When CdSbO2F in P21/m (+1% uniaxial strain along [010]) is calculated with HSE06+D3, the computed band gap is 3.09 eV.
We ran PBEsol on Fe5RhPt2 in P3m1, trigonal and found that its formation energy is 0.10 eV/atom.
We ran r2SCAN on RbMgNaTe2 in I-4m2, tetragonal and found that its volume is 35.2 Å³/atom.
When Cr8Co in I4/mmm (-2.4% uniaxial strain along [100]) is calculated with PBEsol+DMFT, the largest lasting moment of a d shell in the paramagnet is 0.746 μB, the largest instantaneous moment of a d shell is 1.955 μB and the mass enhancement of the quasiparticles is 1.580.
When elemental nitrogen (N) in C2221, orthorhombic (at 1.5 GPa) is calculated with PBEsol+D3 (remark: doubtful: it relaxed to a cell whose proportions differ from the given one's by over 8%), the computed band gap is 6.17 eV. In the lab, N2 (Pa-3) shows an optical gap of 8.5 eV (film, 6 K, VUV absorption).
We ran HSE06 on YHfNO2 in I212121, orthorhombic (at 5 GPa) and found that its electron effective mass is 0.53 m_e.
We ran PBEsol+D3(BJ) on kesterite-type Cu2HgSnSe4 and found that its formation energy is -0.13 eV/atom.
We ran r2SCAN on TaNi3AlGa in Pmma, orthorhombic and found that its formation energy is -0.43 eV/atom.
We ran PBEsol on InGaAl5P7 in R3m, rhombohedral and found that its transverse speed of sound in a polycrystal is 3.816 km/s and its elastic Debye temperature is 458.0 K.
We ran r2SCAN on BaTiO3 in P3m1 and found that its hole mass (harmonic mean over directions) is 3.435 m_e.
When BaPt3Si in P4/nmm is calculated with PBEsol, the volume is 19.2 Å³/atom.
When Mg3Cd3Se4Te2 in P3m1, trigonal is calculated with r2SCAN, the elastic Debye temperature is 198.9 K.